DFT results

intermetallic Mg2YZn3 in P4/mmm was studied in r2SCAN+SOC (remark: doubtful), where its N(E) within ~0.2 eV of EF equals 0.432 states/eV per atom.
Within r2SCAN+SOC, intermetallic CaMgIn in P4/nmm (at 1 GPa) is found to have a N(E) within ~0.2 eV of EF of 0.394 states/eV per atom.
intermetallic Sc2Sn in P63/mmc was studied in HISS, where its N(E) within ~0.2 eV of EF equals 1.070 states/eV per atom.
scandium tantalum phosphide (ScTaP) in P4/nmm was studied in HSEsol+SOC, where its N(E) within ~0.2 eV of EF equals 0.327 states/eV per atom.
intermetallic Au2CuSn in R3m was studied in hybrid DFT (HSE06), where its N(E) within ~0.2 eV of EF equals 0.268 states/eV per atom and its mean Fermi velocity ⟨vF⟩ equals 12.10 10⁵ m/s.
tin silicide (SnSi3) in Cmcm was studied in SG4, where its N(E) within ~0.2 eV of EF equals 0.211 states/eV per atom.
Within TM, In4NP2As in R3m (at 6 GPa) is found to have a N(E) within ~0.2 eV of EF of 0.080 states/eV per atom.
Within DFT-PBEsol, Si7C in P-4m2 (at 5 GPa) is found to have a N(E) within ~0.2 eV of EF of 0.069 states/eV per atom.
Within DFT-PBEsol, W2HfSi2C5 in P3m1 (on the lattice of W2TiSi2C5) is found to have a N(E) within ~0.2 eV of EF of 0.516 states/eV per atom.
Ti4SiCN2 in Pmm2 (on the lattice of Mo4SiCN2) was studied in HISS, where its N(E) within ~0.2 eV of EF equals 0.344 states/eV per atom.
barium lithium gold arsenide (Ba2LiAuAs2) in P-6m2 (-2% biaxial strain in the (10-10) plane) was studied in DFT (LDA), where its N(E) within ~0.2 eV of EF equals 0.021 states/eV per atom.
Ag2Ni3In in R-3m was studied in mBEEF, where its N(E) within ~0.2 eV of EF equals 0.741 states/eV per atom.
Within SCAN, GaO (gallium monoxide) in P63mc is found to have a N(E) within ~0.2 eV of EF of 0.347 states/eV per atom, a mean Fermi velocity ⟨vF⟩ of 5.447 10⁵ m/s and an E − E(Immm) of 626.1 meV per atom.
intermetallic FeCoAl2 in Fm-3m (at 15 GPa) was studied in DFT (LDA), where its N(E) within ~0.2 eV of EF equals 0.823 states/eV per atom and its mean Fermi velocity ⟨vF⟩ equals 3.131 10⁵ m/s.
intermetallic TaCoCu4 in F-43m (on the lattice of TaIrCu4) was studied in DFT-PBEsol, where its N(E) within ~0.2 eV of EF equals 0.429 states/eV per atom and its largest atomic spin magnetic moment equals 0.272 Bohr magnetons.
Within r2SCAN-L, intermetallic NiAgIn4 in P4/mmm (at 6 GPa) is found to have a N(E) within ~0.2 eV of EF of 0.356 states/eV per atom.
intermetallic BaPt3Ag2 in P6/mmm was studied in DFT (LDA), where its N(E) within ~0.2 eV of EF equals 0.364 states/eV per atom.
intermetallic NbTaMo4 in Cmm2 was studied in DFT (r2SCAN), where its N(E) within ~0.2 eV of EF equals 0.515 states/eV per atom.
Within DFT (LDA), intermetallic TiNbAu in P4/nmm (+0.8% uniaxial strain along [100]) is found to have a N(E) within ~0.2 eV of EF of 0.923 states/eV per atom.
Within hybrid DFT (HSE06), intermetallic HfZr2 in P6/mmm is found to have a N(E) within ~0.2 eV of EF of 0.526 states/eV per atom and a mean Fermi velocity ⟨vF⟩ of 3.686 10⁵ m/s.
Within HSEsol, intermetallic Hf2Mo3Pt in R-3m (on the lattice of Hf2Ta3Pt) is found to have a N(E) within ~0.2 eV of EF of 0.754 states/eV per atom.
Within DFT-PBEsol, lithium barium titanium oxide (LiBa2TiO6) in Fm-3m (on the lattice of LiBa2RuO6) (remark: doubtful: two programs disagree under PBEsol) is found to have a N(E) within ~0.2 eV of EF of 0.642 states/eV per atom and a largest atomic spin magnetic moment of 0.488 Bohr magnetons.
Within r2SCAN+SOC, epsilon-tetramanganese nitride (+1% uniaxial strain along [001]) is found to have a N(E) within ~0.2 eV of EF of 0.853 states/eV per atom, a largest atomic spin magnetic moment of 3.895 Bohr magnetons and a maximum on-site orbital magnetic moment (absolute value) of 0.003 Bohr magnetons. In experiments on unstrained Mn4N (Pm-3m), the ordered moment is 0.9 μB (for Mn, face-centre Mn site, antiparallel to corner Mn).
Within DFT-PBEsol, W3MoC4 in Cmm2 is found to have a N(E) within ~0.2 eV of EF of 0.172 states/eV per atom, a Voigt–Reuss–Hill shear modulus of 287.0 GPa, a Hill-averaged Young's modulus of 694.9 GPa, a Voigt-Reuss-Hill Poisson ratio ν_VRH of 0.211, a longitudinal wave velocity of the polycrystalline aggregate of 7.458 km s⁻¹ and an aggregate shear-wave velocity VS of 4.515 km s⁻¹.
Within DFT-PBEsol, β-erbium dihydride (+1% biaxial strain in the (110) plane) is found to have a N(E) within ~0.2 eV of EF of 2.365 states/eV per atom, a mean Fermi velocity ⟨vF⟩ of 0.512 10⁵ m/s, a spin polarization ratio near the Fermi energy of -90.21 %, a largest atomic spin magnetic moment of 2.492 Bohr magnetons, a strain energy Es of 1.004 meV per atom and an average in-plane stress (tensile positive) of 1.515 GPa. Experimentally, unstrained ErH2 (Fm-3m) has an ordered moment of 2.75 μB (powder, for Er, 166Er Mössbauer hyperfine field).
Within v2-sregTM, V4GaSi in P4/mmm is found to have a N(E) within ~0.2 eV of EF of 0.761 states/eV per atom.
Within HISS, intermetallic Ti4TaW3Al2 in P4mm is found to have a N(E) within ~0.2 eV of EF of 0.482 states/eV per atom.
Ti2Nb2CN3 in Amm2 was studied in DFT (r2SCAN), where its N(E) within ~0.2 eV of EF equals 0.658 states/eV per atom.
intermetallic InCu2Sn4 in R-3m (-2% biaxial strain in the (11-20) plane) was studied in DFT-PBEsol, where its N(E) within ~0.2 eV of EF equals 0.381 states/eV per atom, its strain energy Es equals 4.591 meV per atom and its average in-plane stress (tensile positive) equals -1.598 GPa.
Within hybrid DFT (HSE06), intermetallic TiZrNi2 in Amm2 (on the lattice of ScZrNi2) is found to have a N(E) within ~0.2 eV of EF of 0.681 states/eV per atom and a mean Fermi velocity ⟨vF⟩ of 3.148 10⁵ m/s.
Within DFT-PBEsol, WC-type molybdenum phosphide (+3.6% shear strain between [11-20] and [0001]) is found to have a N(E) within ~0.2 eV of EF of 0.386 states/eV per atom, a mean Fermi velocity ⟨vF⟩ of 6.259 10⁵ m/s, a strain energy Es of 10.31 meV per atom and a stress in shear of 6.523 GPa.
Within hybrid DFT (HSE06), intermetallic Y2Cu2Zn in Immm (on the lattice of Y2Pt2Zn) is found to have a N(E) within ~0.2 eV of EF of 0.569 states/eV per atom.